14H-SiC (space group P3m1), -1.6% biaxial strain in the (0001) plane; MACE-MPA-0 (machine-learned potential); total energy per atom referenced to zero strain 9.826 meV/atom; average in-plane stress (tensile positive) -9.541 GPa
orthorhombic ordered Hf0.25Ti0.75Si (space group Pmmm), pressure: 5 GPa; DFT-PBEsol; cell volume per atom 14 Å^3/atom
rhombohedral Si2C3 (space group R3m), pressure: 1.5 GPa; r2SCAN+rVV10 (remark: doubtful: the cell's symmetry or starting geometry may have kept it from a lower structure); N(E) within ~0.2 eV of E_F 0.172 states/eV per atom
monoclinic ZrI4 (space group P2/c), +2.4% [100] uniaxial strain, lateral dimensions fixed; DFT-HSE06; theoretical band-gap energy 2.6 eV
orthorhombic TiSnTe4 (space group Imma); revPBE; N(E) within ~0.4 eV of E_F 0.578 states/eV per atom
beta-quartz GeO2 (space group P6222); DFT (LDA) (remark: doubtful: it includes the strain energy of another functional's geometry); ΔE (vs. Fd-3m phase) -80.39 meV/atom
SiGe (space group P-3m1), +1.2% biaxial strain in the (0001) plane; GW (G0W0 from PBE) (remark: doubtful: the step to a band edge, which was taken from another method's bands, may not hold here); theoretical lowest direct band-gap energy E_dir 0.694 eV
Ga2AlN3 (space group I-4m2); DFT (LDA); theoretical band-gap energy 2.6 eV [observed: Ga2AlN3 (alloy, P63mc): band gap = 4.09 eV (film, photoluminescence peak)]
monoclinic Al4GeO8 (space group C2/m); DFT-r2SCAN; mass density 3.989 g/cm^3; mean NN distance 1.794 Å; lattice parameter along the a axis 11.71 Å; length of lattice vector b 2.913 Å; lattice parameter c 9.145 Å; ∠(a, c) of the conventional cell 124.6 ° [observed: Al4GeO8 (phase not stated): density = 3.63 g/cm³]
GeCrTe3, 2D sheet; DFT-PBEsol; theoretical band-gap energy 0.2 eV
Cu2FeGeS4 (space group I-42m); DFT-PBEsol; cell volume per atom 18 Å^3/atom [observed: volume = 18.63 Å³/atom (diffraction)]
monoclinic Sc4YInN6 (space group Pm); PW91; orientationally averaged effective hole mass (harmonic average) 0.424 m₀
monoclinic ordered Hf0.5Ti0.5Si (space group P21/m); DFT-PBE; shortest Si nearest-neighbour distance 2.428 Å; maximum distance from Si to its first-shell neighbors 2.848 Å
orthorhombic Fe3Ni3Si2 (space group Pmmm), under biaxial strain of -2% in the (100) plane; MACE-MPA-0 (machine-learned potential); total energy per atom referenced to zero strain 3.453 meV/atom; average in-plane stress (tensile positive) -2.546 GPa
trigonal LaYO3 (space group P3m1), under biaxial strain of +2.4% in the (0001) plane; GW (G0W0 from PBE); theoretical band-gap energy 5.7 eV
tetragonal ordered CdSe0.5Te0.5 (space group P-4m2), under biaxial strain of -1.6% in the (001) plane; PET-OMAD-S+D3(BJ) (machine-learned potential) (remark: without LO-TO splitting); top zone-centre optical mode 183 1/cm
rhombohedral Ge4Si3 (space group R3m), under biaxial strain of -2.4% in the (0001) plane; DFT-PBEsol; total energy per atom referenced to zero strain 16.23 meV/atom; average in-plane stress (tensile positive) -5.092 GPa
hexagonal Hf3Co3Ge2Si (space group P-62m), cell parameters taken from Ti3Co3Ge2Si; DFT-r2SCAN; N(E) within ~0.2 eV of E_F 0.581 states/eV per atom
orthorhombic VSe (space group Cmcm), pressure: 4 GPa; DFT (LDA); maximum local spin moment 2.373 μB
NiAs-type CrTe, under biaxial strain of -3% in the (0001) plane; SevenNet-0 (machine-learned potential); total energy per atom referenced to zero strain 9.025 meV/atom; average in-plane stress (tensile positive) -1.880 GPa
tetragonal FePt3 (space group P4/mmm), uniaxial [001] strain of -1.6%; DFT-PBEsol; ⟨ε_⊥⟩ 0.633 %
orthorhombic Nb3B4 (space group Immm); DFT-r2SCAN; theoretical band-gap energy 0.0 eV [observed: band gap = 0 eV (metallic, no gap)]
monoclinic CaTlGaN2 (space group Cm); PET-OMat-S (machine-learned potential); heat of formation -0.2 eV per atom
cubic NiCo3 (space group Pm-3m); DFT-r2SCAN; bulk modulus 214 GPa